AlSnO3 [P-31m, No. 162] | r²SCAN | calculated band-gap energy 2.64 eV
Na2MgTiTe4 [P2/m] | r²SCAN | calculated band-gap energy 0.00 eV
tialite (Al2TiO5) | HSE06 | calculated band-gap energy 4.76 eV
Zn4Cu2Ga [I4/mmm] | HSE06 | calculated band-gap energy 0.00 eV
monoclinic LaNbO4, under uniaxial strain of -0.8% in the [001] direction | MS-B86bl | calculated band-gap energy 4.07 eV [measured: unstrained LaNbO4 (monoclinic fergusonite, C2/c): band gap 4.35 eV (powder, UV-vis diffuse reflectance)]
BaInBi [P3m1, No. 156] | r²SCAN | calculated band-gap energy 0.58 eV
Fr2LuAgBr6 [Fm-3m, No. 225] | rVV10 | calculated band-gap energy 2.68 eV
In3Ga2P2Sb3 [C2, No. 5], biaxially strained by +1.6% in the (010) plane | HISS | calculated band-gap energy 1.17 eV